Simulation summary

crystal  space group  experimental value  functional  result
USi3  Pm-3m  a = 4.04 Å (AuCu3 type, given as U-U distance)  DFT-PBE  lattice parameter a 4.025 Å
Co2Sc  Fd-3m  volume 13.63 Å³/atom (diffraction)  AM05  V/N 12.7 A^3/atom